Computed values

Calculations on Si2H2Cl4 (space group P21/c) with HSE06+D3(BJ) yield a cell volume per atom of 22.8 Å³ per atom.
Calculations on KLuO2 (space group P63/mmc) (at 5 GPa) with DFT-PBEsol yield a cell volume per atom of 14.2 Å³ per atom.
With DFT-PBEsol, we obtain for PdPt2Ca3Sr (space group R-3m) (R-3m order with 25% unlike pairs) a cell volume per atom of 24.3 Å³ per atom.
With hybrid DFT (HSE06), we obtain for BaCdBiF (space group P4/nmm) a cell volume per atom of 27.1 Å³ per atom.
With SevenNet-0 (machine-learned potential), we obtain for CuIr (space group I41/amd) a cell volume per atom of 13.3 Å³ per atom.
With MACE-MPA-0 (machine-learned potential), we obtain for ordered Sn0.0625Ge0.125Si0.8125 (space group P-42m) a cell volume per atom of 21.6 Å³ per atom.
With PET-OMAD-S (machine-learned potential), we obtain for MgIn4S3 (space group P2/c) a cell volume per atom of 23.3 Å³ per atom.
With DFT-PBEsol, we obtain for MnCoGe (space group P63/mmc) (-1.5% uniaxial strain along [11-20]) a cell volume per atom of 11.6 Å³ per atom.
Calculations on Al3Pt2 (space group P63/mmc) (at 3 GPa) with DFT-PBEsol yield a cell volume per atom of 16.6 Å³ per atom.
With DFT-PBEsol, we obtain for WPO4F (space group C2/c) (+2% biaxial strain in the (001) plane) a cell volume per atom of 13.7 Å³ per atom.
With MACE-MPA-0 (machine-learned potential), we obtain for VHf6Sb2 (space group P-62m) a cell volume per atom of 21.2 Å³ per atom.
Calculations on ordered In0.5Ga0.5P (space group P3m1) (+0.75% biaxial strain in the (0001) plane) with PET-OMat-S (machine-learned potential) yield a cell volume per atom of 23.9 Å³ per atom.
With DFT-PBEsol, we obtain for AlNaBaF6 (space group P312) (at 1.5 GPa) a cell volume per atom of 14.9 Å³ per atom. Measurements on AlNaBaF6 (Pna21) at ambient pressure find a volume of 13.93 Å³/atom (diffraction).
With SevenNet-l3i5 (machine-learned potential), we obtain for Sn6Cu4AuCo (space group P-3m1) (at 5 GPa) a cell volume per atom of 18.5 Å³ per atom.
With DFT-PBEsol, we obtain for FeO2I (space group C2/m) a cell volume per atom of 13.9 Å³ per atom.
Calculations on Cu5Pt3 (space group P4mm) with DFT (r2SCAN) yield a cell volume per atom of 13.1 Å³ per atom.
With DFT (r2SCAN), we obtain for AgYTeSe (space group P2/m) a cell volume per atom of 26.9 Å³ per atom.
Calculations on ordered Cd0.2Hg0.6Mg0.2Te (space group R3m) (at 4.5 GPa) with DFT-PBEsol yield a cell volume per atom of 31.4 Å³ per atom.
With DFT (r2SCAN), we obtain for OsCrKO6 (space group P312) a cell volume per atom of 14.7 Å³ per atom.
With hybrid DFT (HSE06), we obtain for ScSeO (space group P-1) a cell volume per atom of 18.9 Å³ per atom.
With OFR2, we obtain for Ir2GaHf (space group Fm-3m) a cell volume per atom of 15.5 Å³ per atom.
Calculations on Ge5C7 (space group Cm) with DFT (LDA) yield a cell volume per atom of 10.6 Å³ per atom.
With DFT (r2SCAN), we obtain for MgSc2Fe (space group P4/mmm) a cell volume per atom of 19.3 Å³ per atom.
Calculations on ZnNb4C2As (space group P-6m2) with PET-OMAD-S (machine-learned potential) yield a cell volume per atom of 14.1 Å³ per atom.
With mBEEF, we obtain for Mg2GeSe4 (space group Fd-3m) a cell volume per atom of 23.1 Å³ per atom.
With SevenNet-0 (machine-learned potential), we obtain for ordered Ta4NbMo0.5W0.5 (space group I4/mmm) a cell volume per atom of 17.8 Å³ per atom.
Calculations on BeCdGe2P4 (space group I-4) with TM yield a cell volume per atom of 19.5 Å³ per atom.
Calculations on ordered PbZnSe0.5Te1.5 (space group Pmm2) with DFT (r2SCAN) yield a cell volume per atom of 28.0 Å³ per atom.
Calculations on R-Nb2O5 (space group C2/m) (-1.2% uniaxial strain along [001]) with vdW-DF3-opt1 yield a cell volume per atom of 13.9 Å³ per atom. In experiments on unstrained Nb2O5 (C2/m), the volume is 14.64 Å³/atom (diffraction).
With BEEF-vdW, we obtain for NiPt2Ti (space group I4/mmm) a cell volume per atom of 14.4 Å³ per atom.
With PET-MAD-S 1.6 (machine-learned potential), we obtain for ZrTa5B6 (space group C2/m) (-2% biaxial strain in the (001) plane) a cell volume per atom of 12.2 Å³ per atom.
Calculations on delafossite LaCuO2 (space group R-3m) (+3% biaxial strain in the (11-20) plane) with DFT (r2SCAN) yield a cell volume per atom of 18.7 Å³ per atom. When unstrained LaCuO2 (R-3m) is measured, the volume is 18.10 Å³/atom (diffraction).